First-principles data

At the r2SCAN+rVV10 level, Pb$_{2}$(SO$_{4}$)F$_{2}$ in C2/c shows a volume of 14.2 Å³/atom. Experiment gives it a volume of 14.53 Å³/atom (diffraction).

According to DFT-r2SCAN, Ga8Se in I4/mmm has a volume of 18.9 Å³/atom.

According to DFT-r2SCAN, PbTi$_{2}$O$_{6}$ in P$\bar{3}$1m has a volume of 11.4 Å³/atom.

At the DFT-r2SCAN level, AgZn$_{2}$GaO$_{4}$ in I$\bar{4}$2m shows a volume of 12.6 Å³/atom.

At the DFT-r2SCAN level, Ni$_{4}$Rh in I4/m shows a volume of 11.3 Å³/atom.

At the DFT-HSE06 level, MgZn$_{4}$Se$_{5}$ in P3m1 shows a volume of 23.8 Å³/atom.

According to DFT-r2SCAN, Sr2PdSi3 in P6/mmm has a volume of 23.1 Å³/atom.

According to r2SCAN+rVV10, Pb$_{2}$VO$_{2}$(SeO$_{3}$)$_{2}$Cl in P2$_{1}$ has a volume of 15.4 Å³/atom. As measured, it has a volume of 15.75 Å³/atom (293 K, diffraction).